Benchmark for Na2GeO3 (Cmc21)

Density: calculated: HSE06 3.31 g/cm³; LDA 3.494 g/cm³; r²SCAN+U 3.35 g/cm³; PBE 3.19 g/cm³; r²SCANh 3.38 g/cm³; r2SCAN 3.36 g/cm³; PBEsol 3.314 g/cm³; r²SCAN+rVV10 3.4 g/cm³ | experiment: 3.31 g/cm³ (orthorhombic)
Volume: calculated: AM05 14.12 Å³/atom; r2SCAN 13.71 Å³/atom; PBE+D3 14.15 Å³/atom; PET-OMat-S (machine-learned potential) 14.42 Å³/atom; HSE06 13.92 Å³/atom; the RPA on the volume (on PBEsol's orbitals) 13.89 Å³/atom; SevenNet-l3i5 (machine-learned potential) 14.41 Å³/atom; r²SCAN+rVV10 13.56 Å³/atom; PBE 14.44 Å³/atom; r²SCANh 13.63 Å³/atom; LDA 13.2 Å³/atom; r²SCAN+U 13.75 Å³/atom; SOGGA 13.85 Å³/atom; PBEsol 13.91 Å³/atom | experiment: 13.83 Å³/atom (diffraction)